Simulation summary

When HfGa3 in I4/mmm is calculated with r2SCAN, the energy of formation is -0.41 eV per atom.
When Ag3HfTe4 in P-43m is calculated with r²SCAN+rVV10, the density is 6.65 g/cm³, the energy above competing phases is 93 meV/atom, the cohesive energy is 3.60 eV/atom and the states at Fermi level is 0.96 per eV per atom.
When the (111) surface of Y3ScO6 in Ia-3 is calculated with r2SCAN, the surface energy is 1.05 J/m².
We ran r²SCAN+rVV10 on a (01$\bar{1}$2)-oriented surface of NiAgBi$_2$ in P$\bar{3}$m1 (spin-restricted) and found that its surface energy is 0.84 J/m².
We ran spin-polarised G₀W₀@HSE06 on Ni$_2$Mn$_3$O$_8$ in C2/m (start: HSE06) and found that its margin from the conduction edge up to the lowest empty d level by G0W0 from HSE06 is 0.00 eV.
When lepidocrocite (iron(III) oxide-hydroxide) in Cmcm is calculated with r²SCAN+U+rVV10, the volume is 8.7 Å³ per atom. Experiment gives it a volume of 9.26 Å³/atom (diffraction).
We ran r²SCAN+U on a (001)-oriented surface of FeSbO$_3$ in Pnma and found that its surface energy is 0.20 J/m².
When a (113)-oriented surface of Ce$_3$OsSi in Fmmm is calculated with r2SCAN, the surface energy is 1.04 J/m².